C18H22N2O6 (C2): theory against experiment

Volume. Calculations give 9.01 Å³/atom with r²SCAN+rVV10. In the lab it is 9.40 Å³/atom (120 K, diffraction).